Computed values

r²SCAN predicts that Ni2Cu5Al (P4/mmm) has a shear modulus of 64 GPa and a Young's modulus of 170 GPa.
r2SCAN+rVV10 predicts that HfZrSe₂S₄ (Pm) has a shear modulus of 25 GPa and a Young's modulus of 63 GPa.
r²SCAN gives Hf2Ni2Sn (P42/mnm) a shear modulus of 77 GPa and a Young's modulus of 199 GPa.
r2SCAN+U gives LaGdCuTiO₆ (P2₁/m) a shear modulus of 72 GPa and a Young's modulus of 187 GPa.
r²SCAN gives Ti₄P₃S (P3̄m1) a shear modulus of 100 GPa.
r2SCAN+rVV10 predicts that PtSn₃Se₄S₄ (R3̄m) has a shear modulus of 22 GPa and a Young's modulus of 55 GPa.
PBEsol predicts that niobium nitride (R3̄m) has a shear modulus of 156 GPa and a Young's modulus of 406 GPa. Experiment gives NbN (hexagonal epsilon-NbN, P63/mmc) a shear modulus of 200.5 GPa (ceramic, 300 K, ultrasonic interferometry). Experiment gives NbN (hexagonal) a Young's modulus of 480 GPa.
r²SCAN predicts that copper gallium sulfide (Pna2₁) has a shear modulus of 39 GPa and a Young's modulus of 102 GPa.
r²SCAN gives ZnTiN2 (P-4m2) a shear modulus of 65 GPa and a Young's modulus of 173 GPa.
r²SCAN gives Zr₃GeO₈ (I4̄2m) a shear modulus of 64 GPa and a Young's modulus of 175 GPa.
r²SCAN gives MgTaVPt₃Ge₃ (Cm) a shear modulus of 61 GPa and a Young's modulus of 162 GPa.
r²SCAN predicts that SrLa2Nb2WO12 (C2/c) has a shear modulus of 33 GPa and a Young's modulus of 90 GPa.